Computed values

1. W4Se7Te (Pm), +1.6% biaxial strain in the (001) plane, other dimensions held: r2SCAN+D3(BJ) theoretical smallest direct gap 1.165 eV
2. CdTeMoO6 (P-42_1m, no. 113), +2.4% biaxial strain parallel to (001), zero out-of-plane strain: HSE06@PBE theoretical smallest direct gap 4.798 eV; vs experimental value: unstrained CdTeMoO6 (tetragonal, P-421m): band gap 3.59 eV
3. hafnium oxide (HfO2) (Pca2_1, no. 29), +1% [100] uniaxial strain: HSE06@PBE theoretical smallest direct gap 6.507 eV; vs experimental value: unstrained HfO2 (monoclinic, P21/c): smallest direct gap 5.61 eV (powder, 300 K, diffuse reflectance)
4. ordered W0.5Mo0.5S2, sheet, +1.5% in-plane biaxial strain: DFT (PBEsol) theoretical smallest direct gap 1.653 eV
5. thallium carbonate (Tl2CO3) (C2/m, no. 12), under biaxial strain of +4.5% in the (010) plane: HSE06@PBE theoretical smallest direct gap 3.572 eV
6. ZrCe2O6 (P-3m1, no. 164): PBEsol0 theoretical smallest direct gap 4.217 eV
7. Ta2YLaO8 (P2, no. 3), under +4.5% shear between [010] and [100]: HSE06@PBE theoretical smallest direct gap 6.105 eV
8. rutile SnO2 (P42/mnm), +2.4% shear strain between [100] and [001]: HSE06@PBE theoretical smallest direct gap 2.717 eV; vs experimental value: unstrained SnO2 (P42/mnm): band gap 3.3 eV (powder, diffuse-reflectance absorption edge)
9. InScYN3 (C2/m, no. 12), pressurized to 4 GPa: GLLB-SC theoretical smallest direct gap 3.080 eV
10. ZrPbSrBaO6 (F-43m, no. 216): HSE06@PBE theoretical smallest direct gap 4.263 eV
11. ScAlP2 (P3m1): DFT (PBEsol) theoretical smallest direct gap 1.735 eV
12. CdPTe3 (C2/m, no. 12), under biaxial strain of -4.5% in the (001) plane: PBE+D3(BJ) (remark: doubtful: the gap is so narrow that the bands may be crossed or inverted) theoretical smallest direct gap 0.269 eV
13. tetragonal PbTiO3 (P4mm), +1% biaxial strain in the (001) plane: GW (G₀W₀@PBE) theoretical smallest direct gap 3.715 eV
14. Zr3Si3N8 (R3, no. 146), under biaxial strain of -1.5% in the (0001) plane: DFT (PBEsol) theoretical smallest direct gap 2.484 eV
15. SrAs2O6 (P-31m, no. 162), pressurized to 8 GPa: PBE0@PBE theoretical smallest direct gap 7.067 eV
16. ordered SnSe1.25S0.75 (Cm, no. 8), under biaxial strain of +2% in the (010) plane: r2SCAN meta-GGA theoretical smallest direct gap 0.611 eV
17. CdMgSSe (Pmm2, no. 25), under biaxial strain of -1% in the (001) plane: DFT (PBE) theoretical smallest direct gap 1.695 eV
18. SiO2 (C2), at 10 GPa: HSE06@PBE theoretical smallest direct gap 7.790 eV; vs experimental value: SiO2 (P42/mnm) at ambient pressure: optical gap 8.75 eV (single crystal, 290 K, optical absorption threshold)
19. PbFCl (F-43m, no. 216): AM05 theoretical smallest direct gap 4.097 eV; vs experimental value: PbFCl (P4/nmm): optical gap 4.59 eV (single crystal, transmission edge)
20. tetragonal barium titanate, +2.4% biaxial strain parallel to (100), zero out-of-plane strain: HSEsol theoretical smallest direct gap 3.691 eV; vs experimental value: unstrained BaTiO3 (tetragonal, P4mm): smallest direct gap 3.05 eV (single crystal, 298 K, from k^2 extrapolation, optical absorption edge)
21. AgNCO (R3m), on the lattice of NaNCO: DFT-LDA theoretical smallest direct gap 1.583 eV
22. zinc-blende aluminum phosphide (F-43m, no. 216), +1.5% [001] uniaxial strain: DFT-LDA theoretical smallest direct gap 3.130 eV; vs experimental value: unstrained AlP (F-43m): smallest direct gap 3.6 eV (298 K, at zone centre)
23. ordered Cd0.75Hg0.25Te (Pm, no. 6): HSE06@PBE theoretical smallest direct gap 1.069 eV; vs experimental value: Cd0.75Hg0.25Te (alloy, F-43m): optical gap 1.15 eV (film, electrodeposited as x = 0.72, annealed at 300 C with Hg loss, optical absorption)
24. zinc-blende germanium carbide, +3% biaxial strain parallel to (001), zero out-of-plane strain: GW (G₀W₀@PBE) theoretical smallest direct gap 3.618 eV
25. rutile TiO2 (P42/mnm): revTPSS theoretical smallest direct gap 1.940 eV; vs experimental value: smallest direct gap 3.2 eV (rutile)
26. CaAu2O4 (I41/a): HSE06@PBE theoretical smallest direct gap 3.206 eV
27. CdCl2 (R-3m): HSE03 theoretical smallest direct gap 4.763 eV; vs experimental value: band gap 6.4 eV (single crystal, near-normal-incidence reflectance)
28. Al2GaIn3N6 (P3m1, no. 156), +0.75% [1-100] uniaxial strain: DFT (PBEsol) theoretical smallest direct gap 0.337 eV
29. PbMgO2 (P4/nmm, no. 129), +0.8% [001] uniaxial strain: GW (G₀W₀@PBE) theoretical smallest direct gap 2.784 eV
30. Al2InAs2Sb (Imm2, no. 44), -2% [001] uniaxial strain: DFT-LDA theoretical smallest direct gap 0.376 eV
31. rock-salt gallium nitride (Fm-3m, no. 225): DFT-LDA theoretical smallest direct gap 2.697 eV; vs experimental value: GaN (hexagonal, P63mc): band gap 3.44 eV (298 K)
32. rock-salt rubidium chloride: DFT-LDA theoretical smallest direct gap 4.966 eV; vs experimental value: band gap 8.3 eV